DFT results

TaP (tantalum monophosphide) (space group No. 109), (100) facet, thickness t = 9.9 Å by HSE06 => calculated E_g 0.00 eV [observed: bulk TaP (I41md): band gap = 0 eV (metallic, no gap)]
IrCo3Ag3Cu (space group No. 115), neutral Co vacancy defect (Vac(Co)) (next to 4 Ag, 4 Co and 4 Cu), 32-atom supercell by PBEsol => density of electronic states g(E) within roughly 0.4 eV on either side of the Fermi level 1.057 states/eV per atom, near-E_F spin polarization -62.55 %, net spin magnetisation per cell 22.8 Bohr magnetons, maximum local spin moment 1.857 Bohr magnetons
Zn2SnSe4 (space group No. 121) by HSE06 => calculated maximum gap around the Fermi energy 2.057 eV, calculated HOMO-LUMO energy gap ΔE_HL 2.057 eV
CdZn4S2Se3 (space group No. 160), (11-20) facet, thickness t = 6.0 Å by LDA => conduction band minimum below the vacuum level 4.05 eV
Hf2Nb2CN3 (space group No. 10) by PBEsol => calculated E_g 0.00 eV
MgZr3Pd12 (space group No. 123), neutral Mg on the Pd site (Mg(Pd)) (site 3 of 5), relative to the pure elements, supercell of 32 atoms by r2SCAN => defect formation energy 1.03 eV
CsIF6 (cesium hexafluoroiodate(V)) (space group No. 148) by AM05 => electron effective mass 2.56 mₑ
MgAl2Se4 (space group No. 121) by TM => volume per atom 24.6 Å^3/atom
Au2In, (101)-oriented film, about 9 Å thick, with tin in place of the outermost indium by HSE06 => E_vac − E_F 4.63 eV
Fe4Co3 (space group No. 166) by v2-sregTM => density of electronic states g(E) within roughly 0.2 eV on either side of the Fermi level 0.509 states/eV per atom, near-E_F spin polarization -43.52 %, maximum local spin moment 2.788 Bohr magnetons
Zr3PdZn2 (space group No. 123), neutral Zr on the Zn site (Zr(Zn)), 24-atom supercell by r2SCAN => density of electronic states g(E) within roughly 0.4 eV on either side of the Fermi level 0.796 states/eV per atom
BeAg2SnS4 (space group No. 121) by r2SCAN => volume per atom 21.1 Å^3/atom
Nb3AgHg (space group No. 42) by HSE06 => volume per atom 18.3 Å^3/atom
Cu3Mo2O9 (space group P-1) by vdW-DF-cx (remark: doubtful: the moment doesn't fit the electron count, so bands are partly filled on this k-mesh) => maximum local spin moment 0.363 Bohr magnetons [observed: Cu3Mo2O9 (monoclinic P2_1/m, P21/m): ordered moment = 0.5 μB (for Cu, 1.6 K, neutron powder diffraction)]
MgNi2P2 (space group No. 139), Cu on the Ni site (Cu(Ni)), sublattice concentration 1/10 by LDA => density of electronic states g(E) within roughly 0.4 eV on either side of the Fermi level 0.394 states/eV per atom
Cr2InCl6 (space group P-31m), (11-20) surface, 12.4 Å film by SevenNet-0 (machine-learned potential) => surface energy σ 0.17 J/m²
Ca2MnNi4As3 (space group No. 115), neutral H interstitial (H(i)), relative to the pure elements, supercell of 30 atoms by r2SCAN (remark: not the ground state) => defect formation energy -0.31 eV
MoPd2 (space group No. 63) by HSE06 => density of electronic states g(E) within roughly 0.2 eV on either side of the Fermi level 0.403 states/eV per atom
PdNiCu2 (space group No. 166), (10-10) facet, thickness t = 4.5 Å by PBEsol => total magnetic moment per atom 0.12 Bohr magnetons per atom
wolframite-type scandium orthoniobate (space group No. 13), La on the Sc site (La(Sc)), sublattice concentration 1/4 by PBEsol => ΔE_sub 0.51 eV
CoNi2Al4 (space group No. 12), (100) facet, thickness t = 4.4 Å by WC => density of electronic states g(E) within roughly 0.2 eV on either side of the Fermi level 0.455 states/eV per atom
FePd2Ni6 (space group No. 12), (010) facet, thickness t = 5.3 Å by PBEsol => E_vac − E_F 4.90 eV
Cs2TaBr6 (space group No. 225), (110) facet, thickness t = 11.3 Å by HSE06 => E_vac − E_F 3.81 eV
AlGaBi2V4O16 (space group P1) by r2SCAN => density 5.840 g/cc, avg. NN distance r_NN 1.806 Å, a-axis lattice constant 4.791 Å, length of lattice vector b 5.946 Å, unit-cell parameter c 9.990 Å, average distance from Ga to its 5 nearest neighbors 1.938 Å